Simulation summary

At the DFT (r2SCAN) level, In$_{3}$B$_{2}$PAs$_{4}$ [Imm2, No. 44] shows a mean atomic volume of 21.4 Å³/atom.
At the rVV10 level, CGa$_{4}$Cl$_{6}$O [R3m, No. 160] shows an average electron effective mass of 1.55 m_0.
According to RPA@r2SCAN, PtNiAl2 [P4/mmm] (P4/mmm order with 33% unlike pairs) has a relative energy vs. Fm-3m ordering of 36.86 meV atom⁻¹.
According to DFT-PBEsol, silver dicyanamide (AgC$_{2}$N$_{3}$) [Cmcm, No. 63] (+2% uniaxial strain along [001]) has a strain-induced change in total energy of 1.236 meV atom⁻¹ and a tension-positive uniaxial stress of 1.506 GPa.
According to DFT (r2SCAN), KVCl$_{6}$ [F-43m, No. 216] (-1% uniaxial strain along [111]) has a mean atomic volume of 28.1 Å³/atom.
At the DFT (r2SCAN) level, HfZrTiN3 [Cm] shows a near-Fermi-level density of states (DOS, window half-width ≈ 0.4 eV) of 0.344 states/eV per atom and a relative energy vs. P2/m ordering of -6.210 meV atom⁻¹.
At the DFT (LDA) level, Au3TaS3Te [R3m] shows an enthalpy of formation of -0.37 eV/atom.
At the HSE12s level, WMn2Ge [P4/mmm] (+2.25% biaxial strain in the (001) plane) shows a near-Fermi-level density of states (DOS, window half-width ≈ 0.2 eV) of 0.172 states/eV per atom and an average band velocity magnitude at E$_{F}$ of 5.356 10⁵ m/s.
According to rVV10, C$_{22}$H$_{18}$B$_{2}$ [P2$_{1}$/c, No. 14] (at 8 GPa) has a mean atomic volume of 7.1 Å³/atom. When C22H18B2 (P21/c) at ambient pressure is measured, the volume is 9.31 Å³/atom (108 K, diffraction).
At the TPSSh level, ordered Cd$_{0.625}$Hg$_{0.375}$S [P3m1, No. 156] (P3m1 order with 38% unlike pairs) shows a photon energy at which the absorption coefficient reaches 10 μm⁻¹ of 2.658 eV, an optical reflectivity at a wavelength of 589 nm of 19.77 %, a refractive index n (λ = 589 nm) of 2.550, an imaginary refractive index (589 nm) of 0.334, a refractive index n (λ = 193 nm) of 2.263 and an imaginary refractive index (193 nm) of 1.145.
At the DFT-PBEsol level, Cu$_{2}$SiSe$_{3}$ [Cc, No. 9] (+0.75% biaxial strain in the (010) plane) shows a strain-induced change in total energy of 0.861 meV atom⁻¹ and a mean in-plane stress (negative in compression) of 0.952 GPa.
According to AM05, AuIn2 [Fm-3m] has a mean atomic volume of 23.2 Å³/atom. Experiment gives it a volume of 22.91 Å³/atom (diffraction).
At the DFT-PBEsol level, AgLa2N2O [C2/m, no. 12] shows a mean atomic volume of 16.3 Å³/atom.
At the DFT-PBEsol level, CsPo [Pbam, No. 55] (+2% biaxial strain in the (001) plane) shows a direction-averaged hole mass m$_{h}$ (harmonic mean) of 0.466 m_0, a strain-induced change in total energy of 1.754 meV atom⁻¹ and a mean in-plane stress (negative in compression) of 0.339 GPa.
According to HSE06+D3(BJ), carbon disulfide (CS$_{2}$) [Cmce, No. 64] (at 4 GPa) has a calculated E$_{g}$^dir of 3.058 eV.
According to DFT-PBEsol, Mn$_{2}$CuAu$_{3}$ [Cmmm, No. 65] has a distance from Cu to its farthest first-shell neighbor of 2.879 Å.
At the DFT (r2SCAN) level, TiRh$_{5}$Ni$_{2}$ [I4/mmm, No. 139] (on the lattice of MnRh5Ni2) shows an average nearest-neighbour interatomic distance of 2.583 Å and an avg. NN distance at the Ti site (12 neighbors) of 2.679 Å.
According to DFT (r2SCAN), ordered In$_{0.6}$Ga$_{0.4}$As [C2, No. 5] (+2.4% biaxial strain in the (100) plane) has a lattice constant a of 13.33 Å, a b-axis lattice constant of 6.077 Å, a lattice constant c of 9.575 Å, a density of 5.334 g/cm3, an average nearest-neighbour interatomic distance of 2.538 Å and a min. As–1NN distance of 2.487 Å.
At the BEEF-vdW level, Co$_{2}$Ga$_{2}$Se$_{5}$ [P-3m1, No. 164] shows a near-Fermi-level density of states (DOS, window half-width ≈ 0.2 eV) of 0.245 states/eV per atom, a spin polarization near the Fermi level of 81.42 % and a maximum local spin moment of 1.049 μ_B.
At the vdW-DF2 level, HfSeBr$_{2}$ [R3m, No. 160] shows a lowest q = 0 optical phonon frequency ν$_{opt}$ (minus sign if imaginary) of 76.20 1/cm.
At the DFT (r2SCAN) level, CuMg$_{5}$ [P4/mmm, No. 123] shows a density of 2.553 g/cm3, an average nearest-neighbour interatomic distance of 2.929 Å, a lattice constant a of 3.197 Å, a lattice constant c of 11.78 Å and an average Mg-site bond length (first coordination sphere) of 3.083 Å.
At the DFT (r2SCAN) level, AgAl$_{2}$Se$_{4}$ [P-42m, No. 111] (on the lattice of AgAl2Te4) shows an average nearest-neighbour interatomic distance of 2.536 Å and an avg. NN distance at the Se site (3 neighbors) of 2.600 Å.
According to DFT-PBEsol, ordered Zr$_{0.75}$Ti$_{0.25}$Sb [P-6m2, No. 187] (P-6m2 order with 0% unlike pairs) has an enthalpy of formation of -0.65 eV/atom.
According to hybrid DFT (HSE06), Mn$_{4}$PdPtNi$_{4}$ [P4/m, No. 83] (remark: doubtful: it relaxed to a cell whose proportions differ from the given one's by over 8%) has a net magnetic moment μ of 2.03 μB/atom.